Computed values

Q: What does r2SCAN give for a neutral Pt vacancy (V_Pt) (site 1 of 4) in tetragonal GaPt₇Ca₂P₃ (I4̄m2, no. 119) (vs. pure elements, 26 atoms/cell)?
A: The formation energy is 1.1 eV.

Task: estimate the HISS result for Ta replacing Ca (Ta_Ca) (10-fold site) in orthorhombic Ca₃SiO (Imma, no. 74) (1 out of 18).
Answer: theoretical widest gap near the Fermi level 0.283 eV, theoretical gap between filled and empty levels 0.283 eV, net spin moment of the cell 3 μB and largest spin moment on one atom 1.366 μB
Measurements on undoped Ca3SiO (Imma) find a band gap of 0.87 eV (powder, diffuse reflectance).

Q: What does AM05 give for FeCoPt (P-6m2) (remark: doubtful: it includes the strain energy of another functional's geometry)?
A: The formation energy is 0.0 eV per atom.

Q: What does HSE06 give for the (100) surface of KLiZnO2 (C2/m) (9.3 Å film)?
A: The ionization potential is 3.8 eV.